Simulation summary

Within PBE+D3(BJ), HfSnCl8 [P2, #3] (-4.5% strain along the [100] axis, no transverse cell relaxation) is found to have an E(ε) − E(0) of 8.701 meV atom⁻¹ and a uniaxial stress (tension positive) of -2.028 GPa. ordered Ge0.25Si0.75O2 [Cmmm, #65] (biaxially strained by -1.6% in the (001) plane) was studied in PET-OMAD-S+D3(BJ) (machine-learned potential), where its E(ε) − E(0) equals 6.773 meV atom⁻¹ and its mean in-plane normal stress in the tension-positive convention equals -8.717 GPa. Within DFT-r2SCAN, Pb3ZnV2O9 [P-3m1, #164] is found to have a highest spin moment of any atom of 0.000 μB. Cu3Al3N2F6 [P-4m2, #115] (at p = 8 GPa) was studied in DFT-PBE (remark: doubtful: the gap is so narrow that the bands may be crossed or inverted), where its calculated Eg (direct) equals 0.106 eV. In experiments on ZrSi (Cmcm), the volume is 17.49 Å³/atom (diffraction). zirconium monosilicide [Cmmm, #65] was studied in DFT-PBEsol, where its volume equals 17.5 A^3/atom. ordered Al0.5Ga0.5N [P4/mmm, #123] (under uniaxial strain of -0.5% in the [110] direction) was studied in DFT-PBE, where its calculated band gap Eg equals 1.16 eV. Experiment gives ZrO2 (tetragonal, P42/nmc) a smallest direct gap of 5.87 eV (film, nanostructure, 5 nm layers in Al2O3 nanolaminate, Al2O3 absorption subtracted, optical transmission and reflection). Within GW (G₀W₀@PBE), ZrO2 [P42/nmc] (+2% uniaxial strain along [001]) is found to have a calculated Eg (direct) of 5.717 eV. ordered Zr0.5Ti0.5O2 [Cmmm, #65] (under uniaxial strain of +2.25% in the [010] direction) was studied in DFT-PBEsol, where its reciprocal of the direction-averaged inverse hole effective mass equals 2.240 m₀, its E(ε) − E(0) equals 6.742 meV atom⁻¹ and its uniaxial stress (tension positive) equals 8.532 GPa. In6Se7 [P21/m, #11] (under uniaxial strain of -1% in the [100] direction) was studied in DFT-PBEsol, where its E(ε) − E(0) equals 0.422 meV atom⁻¹ and its uniaxial stress (tension positive) equals -0.537 GPa. Within DFT-PBEsol, GaAlO3 [R3, #146] (remark: doubtful) is found to have a reciprocal of the direction-averaged inverse hole effective mass of 1.724 m₀. Within rev-vdW-DF2, TeCl2 [P42/mnm] is found to have an average electron effective mass of 0.56 m₀. ordered Hf0.5Zr0.5Se2 [R-3m, #166] (at p = 6 GPa) was studied in HSE03, where its calculated band gap Eg equals 0.00 eV. Within BLYP, Ta6CN2 [P312, #149] is found to have a lowest zone-centre optic mode frequency (negative when imaginary) of 111.1 cm⁻¹. Within SevenNet-0 (machine-learned potential), NaTl2Bi [Fm-3m, #225] (remark: without LO-TO splitting) is found to have a maximum zone-center phonon frequency (no LO-TO splitting) of 73 cm⁻¹. IrCu2Al [R3m, #160] (at p = 7.5 GPa) was studied in DFT-PBEsol, where its volume equals 12.2 A^3/atom. Within DFT-PBEsol, Al2AsSb [P3m1] is found to have a crystallographic density Dx of 3.999 g cm⁻³, a ⟨dNN⟩ of 2.521 Å, a unit-cell parameter a of 4.176 Å, a unit-cell parameter c of 6.891 Å and an average distance from the Al site to its 4 nearest neighbors of 2.569 Å. Measurements on unstrained BaSe (NaCl structure, Fm-3m) find a smallest direct gap of 3.66 eV (2 K, at X). Within GW (G₀W₀@PBE), rock-salt barium monoselenide (under uniaxial strain of +2.4% in the [111] direction) is found to have a calculated Eg (direct) of 3.293 eV. Within DFT-r2SCAN, Mn [Fm-3m] (at 6 GPa) (remark: doubtful: it includes the strain energy of another functional's geometry) is found to have an enthalpy referenced to the body-centred cubic phase of 106.6 meV atom⁻¹. ordered Cs0.5Rb0.5MnF5 [Pmc21, #26] was studied in PBE+U, where its highest spin moment of any atom equals 2.960 μB. WGeSi [Pm] (+1% biaxial strain in the (001) plane) was studied in DFT-PBE, where its maximum distance from Ge to its first-shell neighbors equals 2.766 Å and its strain component in the direction normal to (001) equals -0.346 %. Experimentally, unstrained In0.5Ga0.5As (alloy, F-43m) has a band gap of 0.75 eV. Within DFT-HSE06, CuPt-type In0.5Ga0.5As (biaxially strained by -1.5% in the (0001) plane) is found to have a calculated Eg (direct) of 0.560 eV. Within PBEsol+D3(BJ), ordered InP0.25As0.75 [Amm2, #38] is found to have a volume of 26.7 A^3/atom. Within DFT-PBEsol, cubic SnHfO3 is found to have a crystallographic density Dx of 8.288 g cm⁻³, a ⟨dNN⟩ of 2.222 Å, a unit-cell parameter a of 4.105 Å and an average distance from the Hf site to its 6 nearest neighbors of 2.052 Å. Within rVV10, ordered Hf0.6Zr0.4S0.6Se1.4 [P3m1, #156] (biaxially strained by +0.75% in the (0001) plane) is found to have an E(ε) − E(0) of 1.227 meV atom⁻¹ and a mean in-plane normal stress in the tension-positive convention of 1.017 GPa.